Formula  Symmetry  Case  Functional  Remark  Result  experimental value
MgGeO3  C2/m  -  r2SCAN  -  average volume per atom 10.8 Å³/atom  MgGeO3 (C2/c): volume 10.88 Å³/atom (293 K, diffraction)
CaB$_2$O$_3$F$_2$  P31m  -  r2SCAN  -  average volume per atom 9.2 Å³/atom  -
ZnSrK$_2$Sb$_2$  R$\bar{3}$m  element: Sr  a learned potential, harmonic, on a structure that the potential relaxed and DFT didn't  -  MLIP-predicted lowest ω$_{opt}$(Γ) (< 0 if imaginary) 55 cm⁻¹; maximum phonon frequency at Γ from a machine-learned interatomic potential (no NAC) 272 cm⁻¹; lowest vibrational wavenumber among modes that double the unit cell (machine-learned force field, negative when imaginary) 22 cm⁻¹; imaginary soft-mode frequency from an ML potential (most negative value, 0 if none) 0 cm⁻¹; MLIP maximum phonon frequency 289 cm⁻¹; average phonon frequency from a machine-learning interatomic potential 102 cm⁻¹  -
B11 TiAu  P4/nmm  -  PBEsol  -  line resistivity at 8 nm linewidth and 300 K (square cross-section) 25.9 μΩ·cm  -
Y$_2$AgNaS$_4$  Imma  -  r2SCAN  -  ρ$_{calc}$ 4.12 g cm⁻³; energy above the convex hull of competing phases 21 meV/atom; cohesive energy (E$_{coh}$) 4.83 eV/atom  -
Ga$_6$PtPd$_2$  P$\bar{3}$m1  -  r2SCAN, from the optical spectrum  -  free-carrier plasma frequency ω$_p$ 8.01 eV  -
Li2AgBiBr6  C2  -  r2SCAN+rVV10  without LO-TO splitting  highest-frequency Γ mode without LO–TO splitting 245 cm⁻¹  -
Nb$_2$LiNaO$_6$  R3  -  r2SCAN  -  electronic part of the relative permittivity (ε$_{el}$) 4.77; lowest optical phonon frequency at Γ 138 cm⁻¹; highest phonon frequency at Γ with the non-analytical term correction 907 cm⁻¹; average frequency of the IR-active modes 196 cm⁻¹  -
YTeCl  Pmmn  -  r2SCAN+rVV10  -  average volume per atom 32.9 Å³/atom  -
Ga$_2$K$_2$As$_2$O$_7$  P$\bar{3}$1c  -  r2SCAN+rVV10  -  ρ$_{calc}$ 3.76 g cm⁻³; energy above the convex hull of competing phases 78 meV/atom; cohesive energy (E$_{coh}$) 4.41 eV/atom  -
Cu$_2$YLiP$_2$  P$\bar{3}$m1  pair: Cu Li  PET-MAD, in a cluster expansion on structures that the potential relaxed and DFT didn't  or higher  temperature at which the structure becomes fully disordered in a cluster expansion trained on machine-learning potential energies 4000 K  -
YBH  Cmcm  -  r2SCAN+rVV10, from the optical spectrum  -  free-carrier plasma frequency ω$_p$ 4.50 eV  -
orthorhombic potassium thioantimonate  -  -  HSE06  -  theoretical energy band gap 3.39 eV  -
hafnium indium carbide MAX phase  -  -  r2SCAN+rVV10  -  net transport spin polarization along the majority-spin direction 0.0 %; RMS Fermi velocity v$_F$,rms 7.14 10⁵ m/s; smallest principal plasma frequency 2.08 eV; ρ$_{0λ}$ 20.1 10⁻¹⁶ Ω m²; ρ × λ (best axis) 14.9 10⁻¹⁶ Ω m²; worst-axis ρλ product 66.2 10⁻¹⁶ Ω m²  -
RhIr2  I4/mmm  -  PBE  -  theoretical energy band gap 0.00 eV  -
β-ditantalum hydride  -  -  r2SCAN+rVV10  -  average volume per atom 12.8 Å³/atom  -